Calculated properties

Compound  Symmetry  System  Method  Remark  Result  experiment
rock-salt ZnO  Fm-3m  -1% biaxial strain in the (001) plane  WC  doubtful: it includes the strain energy of another functional's geometry  energy relative to the unstrained cell 0.903 meV/atom  -
MoReS2Se2  P-6m2  +0.5% biaxial strain in the (0001) plane  r2SCAN+D3(BJ)  -  density of states within about 0.2 eV of the Fermi level 0.515 states/eV per atom; energy relative to the unstrained cell 0.440 meV/atom; mean in-plane stress, positive in tension 0.756 GPa  -
silicon-II  -  -  revTPSS  -  volume 14.8 Å³/atom  Si (Fd-3m): volume = 20.02 Å³/atom (diffraction)
W2Sn2Se5Te3  P3m1  -  rev-vdW-DF2  -  density 7.630 g/cm³; mean distance to the nearest neighbour 2.731 Å; lattice constant a 3.570 Å; lattice constant c 27.27 Å; mean distance from the Sn site to its 6 nearest neighbours 2.870 Å  -
Ga4CoTh  Cmcm  -  AM05  -  density of states within about 0.4 eV of the Fermi level 0.427 states/eV per atom  -
K2VNbO6  P4/mmm  at 10 GPa  PBEsol  -  lattice constant a 3.844 Å; lattice constant c 7.626 Å; density 4.687 g/cm³; mean distance to the nearest neighbour 2.042 Å; mean distance from the V site to its 6 nearest neighbours 1.893 Å  -
corundum V2O3  R-3c  -2.4% uniaxial strain along [0001]  r2SCAN+rVV10  doubtful  density of states within about 0.2 eV of the Fermi level 0.616 states/eV per atom; spin polarisation near the Fermi level 90.55 %  -
Ni6PtFe  Pmm2  biaxial ε∥ = -1%, (001) plane  TPSS  -  density of states within about 0.2 eV of the Fermi level 1.237 states/eV per atom; spin polarisation near the Fermi level -71.69 %; largest spin moment on one atom 2.963 μB  -
MoTiS2Te2  P-6m2  -  LDA  -  volume 20.7 Å³/atom  -
Al4RhCo3  Im-3m  with the lattice vectors of Ru3RhAl4  LDA  -  net moment 0.00 μB/atom  -
CdCu  Pm-3m  biaxial ε∥ = +1.5%, (001) plane  r²SCAN  doubtful  energy relative to the unstrained cell 1.852 meV/atom  -
Al3AsBi2  P3m1  with the lattice vectors of Al3AsSb2  PBEsol  without LO-TO splitting  top optical phonon 364 cm-1  -
GeSi2O6  C2  -0.75% uniaxial strain parallel to [001]  rigid-ion Morse (force field)  -  volume 13.7 Å³/atom  -
pyrochlore lutetium hafnate  Fd-3m  -  PBE0  -  computed band gap 4.90 eV  -
Cs5Cl3Br2  Cmmm  -  PBEsol  -  longest distance from Cl to its first shell of neighbours 3.596 Å  -
Ni3IrSiGe3  Pm  -  MACE-MPA-0 (machine-learned potential)  -  shear modulus (Hill average) 60.91 GPa; Young's modulus (Hill average) 159.7 GPa; Poisson's ratio (Hill average) 0.311; longitudinal speed of sound in a polycrystal 4.924 km/s; transverse speed of sound in a polycrystal 2.579 km/s; elastic Debye temperature 357.0 K  -
Al5Hg  P-6m2  -  r²SCAN  -  energy of formation 0.15 eV/atom  -
collinsite (MgCa2H4P2O10)  -  biaxial ε∥ = -1%, (001) plane  MACE-MPA-0 (machine-learned potential)  -  volume 10.1 Å³/atom  unstrained MgCa2H4P2O10 (P-1): volume = 9.77 Å³/atom (diffraction)
Sn3Si3P8  P-6  at a pressure of 1 GPa  PBEsol  -  lattice constant a 10.09 Å; lattice constant c 3.841 Å; density 3.375 g/cm³; mean distance to the nearest neighbour 2.324 Å  -
Co4GeSi3  R3  at a pressure of 5 GPa  PBE  -  change in volume -2.258 %  -
anatase TiO2  I41/amd  -  PBEsol  -  computed smallest direct gap 2.440 eV  smallest direct gap = 3.98 eV (anatase, experiment quoted from earlier work)
HfSi2N4  Imma  with the lattice vectors of GeSi2N4  r2SCAN+rVV10  -  mean electron mass 0.37 m_e  -
CrMgPBr  Pmm2  -  PBEsol  -  density of states within about 0.2 eV of the Fermi level 0.399 states/eV per atom; mean Fermi velocity 2.813 10⁵ m/s; spin polarisation near the Fermi level 100 %; largest spin moment on one atom 3.528 μB  -
Mg2SSe  R3m  -  PBE  doubtful; without LO-TO splitting  top optical phonon 302 cm-1  -